Computed values

| Formula | Space group | Case | Functional | Result | measured |
|---|---|---|---|---|---|
| cuprite-type silver oxide | - | - | HSE06 | theoretical smallest direct gap 1.192 eV | band gap = 1.4 eV (direct, approximate) |
| rock-salt indium monotelluride | - | -3% axial strain along [001] at fixed cross-section | PBE+D3(BJ) | density of states within about 0.2 eV of the Fermi level 0.456 states/eV per atom; mean Fermi velocity 9.841 10⁵ m/s; uniaxial stress, positive in tension -3.526 GPa | - |
| SbFeO3 | P4mm | - | rev-vdW-DF2 | mean electron mass 1.89 m_e | - |
| AgPd2Sn | F-43m | - | PBE | density of states within about 0.2 eV of the Fermi level 0.413 states/eV per atom; mean Fermi velocity 8.873 10⁵ m/s | - |
| CoCu2Al3 | Fmm2 | - | PBEsol | energy of formation -0.11 eV/atom | - |
| NbWSe4 | Cmmm | - | LDA | density of states within about 0.2 eV of the Fermi level 0.696 states/eV per atom | - |
| Ga5PAs3Sb | Cm | - | HSE06 | theoretical smallest direct gap 1.258 eV | - |
| HfSSe | P-3m1 | - | PBE+D3(BJ) | density 6.985 g/cm³; mean distance to the nearest neighbour 2.605 Å; lattice constant a 3.660 Å; lattice constant c 11.87 Å; mean distance from the Hf site to its 6 nearest neighbours 2.605 Å | a = 3.694 Å (CdI2 type) |
| GeSn2N4 | Pm | at 2 GPa | PBE | mean electron mass 0.17 m_e | - |
| CoPtAl2 | P4/mmm | (001) in-plane biaxial strain of -1% | r2SCAN | density of states within about 0.2 eV of the Fermi level 0.289 states/eV per atom; mean Fermi velocity 7.557 10⁵ m/s; spin polarisation near the Fermi level 18.65 %; largest spin moment on one atom 1.029 μB | - |
| CoWP | Pnma | ε_[010] = +1%, uniaxial | r2SCAN | longest distance from Co to its first shell of neighbours 2.334 Å; mean transverse strain -0.302 % | - |
| GaAl2AsSb2 | P3m1 | - | PBE | hole mass (harmonic mean over directions) 0.109 m_e; shear modulus (Hill average) 31.94 GPa; Young's modulus (Hill average) 79.83 GPa; elastic constant C11 100.6 GPa; elastic constant C12 31.40 GPa | - |
| ZrSi5C6 | P3m1 | - | HSE06@PBE | theoretical band gap 1.46 eV | - |
| CoNiAl2 | P4/mmm | (100) in-plane biaxial strain of -1.2% | LDA | density of states within about 0.2 eV of the Fermi level 0.595 states/eV per atom; mean Fermi velocity 3.719 10⁵ m/s; energy relative to the unstrained cell 2.191 meV/atom; mean in-plane stress, positive in tension -2.332 GPa | - |
| ordered W0.5Mo0.5Te2 | P-6m2 | - | B3LYP | theoretical smallest direct gap 1.891 eV | - |
| scandium oxide | R-3c | - | PBE | shear modulus (Hill average) 81.81 GPa; Young's modulus (Hill average) 212.2 GPa; elastic constant C11 307.8 GPa; elastic constant C12 146.5 GPa; elastic constant C13 107.6 GPa | Sc2O3 (Ia-3): shear modulus = 90.5 GPa (on a polycrystal), Young's modulus = 225 GPa (ceramic) |
| In4AlN2Sb3 | R3m | - | PET-MAD-S 1.6 (machine-learned potential) | lowest optical phonon at the zone centre (negative if imaginary) 27.98 cm⁻¹ | - |
| Cu2SbBr | P3m1 | under 0.5 GPa | PBE+D3(BJ) | density of states within about 0.4 eV of the Fermi level 0.405 states/eV per atom | - |
| Cs2VFeF8 | P2/c | - | r2SCAN | net moment 0.25 μB/atom | - |
| InGa5Al2N8 | I-4m2 | (001) in-plane biaxial strain of -0.5% | PBEsol | strain normal to the (001) plane 0.551 % | - |
| Hf2ZrS6 | C2/m | -4.5% biaxial strain in the (001) plane, other dimensions held | PBE+D3(BJ) | lowest optical phonon at the zone centre (negative if imaginary) 58.77 cm⁻¹ | - |
| MnAgGe | I4/mmm | - | PBEsol | density of states within about 0.2 eV of the Fermi level 0.424 states/eV per atom; spin polarisation near the Fermi level -2.24 %; largest spin moment on one atom 3.213 μB | - |
| HfTiGe2 | Pmma | +3% biaxial strain in the (001) plane | PBEsol | longest distance from Hf to its first shell of neighbours 2.993 Å; strain normal to the (001) plane -4.341 % | - |
| galena (lead sulfide) | Fm-3m | (001) in-plane biaxial strain of +1.5% | PET-OMat-S (machine-learned potential) | lowest optical phonon at the zone centre (negative if imaginary) -41.35 cm⁻¹ | - |